With MACE-MPA-0+D3(BJ) (machine-learned potential), we obtain for Mg2STe [P3m1] (+2% biaxial strain in the (11-20) plane) (remark: without LO-TO splitting) an ω$_{max}$(Γ) of 324 1/cm.

Calculations on hexagonal CrWAs$_{2}$Cl$_{2}$ [No. 187] with PBE+D3(BJ) yield a magnetic moment per atom of 0.08 μB per atom.

Calculations on rhombohedral ZnSiN$_{2}$ [No. 160] (-2.25% strain applied along the [11$\bar{2}$0] axis) with GW (G0W0 from PBE) yield a calculated E$_{gap}$ of 1.96 eV.

With PBEsol, we obtain for a two-dimensional (2D) nanosheet of CdTeMoO$_{6}$ an ionisation energy of 8.02 eV.

With MACE-MPA-0 (machine-learned potential), we obtain for hexagonal SnAlSr [No. 194] a compression modulus of 43 GPa.

Calculations on AlB2-type HfB$_{2}$ with LDA yield a density of states within about 0.2 eV of the Fermi energy of 0.099 states/eV per atom.

Calculations on tetragonal CdO [No. 129] with rVV10 yield an atomic volume of 14.7 Å³/atom. When CdO (Fm-3m) is measured, the volume is 12.95 Å³/atom (diffraction).

Calculations on MnP-type NiGe ((001) in-plane biaxial strain of +2%) with LDA yield a density of states within about 0.2 eV of the Fermi energy of 0.284 states/eV per atom.

Calculations on Cu4V3SbO8 [C2/m] with PBE+U yield an atomic volume of 13.0 Å³/atom.

With GFN1-xTB (tight binding), we obtain for Ga4PAs2Sb [Amm2] (+2% uniaxial strain along [010], other dimensions held) an E(ε) − E(0) of 3.133 meV/atom and a longitudinal stress in uniaxial tension (+) or compression (−) of 1.978 GPa.

With GFN1-xTB (tight binding), we obtain for w-BN a calculated E$_{g}$^dir of 9.659 eV. Experiment gives BN (hexagonal (layered), P63/mmc) a smallest direct gap of 6.42 eV (film, 300 K, photocurrent excitation spectroscopy).

With PBE+D3(BJ), we obtain for Hf2ZrS6 [C2/m] (-0.5% biaxial strain in the (001) plane) a maximum first-shell bond length around hafnium of 2.534 Å and a strain component in the direction normal to (001) of 0.187 %.

Calculations on CsCl-type GaIr [No. 221] (lattice fixed to that of IrAl) with WC yield a calculated E$_{gap}$ of 0.00 eV.

Calculations on monoclinic ZrGe$_{2}$SiO$_{8}$ [No. 5] (ordered C2 structure with 50% unlike-atom pairs) with PBEsol yield a ΔE relative to the C2 ordered structure (100% unlike pairs) of -4.016 meV/atom.

With RPBE, we obtain for PtCu3Al8 [C222] (-2% biaxial strain in the (100) plane) a density of states within about 0.4 eV of the Fermi energy of 0.387 states/eV per atom.

Calculations on rhombohedral TaLi$_{2}$AsO$_{6}$ [No. 148] with PBE yield a compression modulus of 161 GPa.

Calculations on In2GaAlP4 [Cm] (fixed In2GaAlAs4 cell) with r2SCAN yield a ⟨d$_{NN}$⟩ of 2.497 Å and a mean bond length between the P site and its 4 nearest neighbours of 2.551 Å.

Calculations on rock salt YN [No. 225] with WC yield an atomic volume of 14.4 Å³/atom. Measurements on it find a volume of 14.50 Å³/atom (diffraction).

With PBE0@PBE, we obtain for monoclinic Hf$_{2}$In$_{2}$O$_{7}$ [No. 12] a calculated E$_{g}$^dir of 4.890 eV.

Calculations on trigonal S [No. 152] with PBE+D3(BJ) yield an atomic volume of 23.3 Å³/atom. Experiment gives S (Fddd) a volume of 25.76 Å³/atom (298 K, diffraction).

Calculations on SnBi [Cmce] with RPBE yield an atomic volume of 31.9 Å³/atom.

With LDA, we obtain for trigonal Zn$_{2}$GeSe$_{3}$ [No. 156] an electron band mass of 0.52 m_0.

With PBEsol, we obtain for wurtzite MgS (remark: doubtful) an electron band mass of 0.26 m_0.

Calculations on wurtzite GaSb [P63mc] (-2% biaxial strain in the (10-10) plane) with PBEsol yield a minimum optical phonon frequency ω$_{min}$ at the Γ point (imaginary modes negative) of 31.93 1/cm.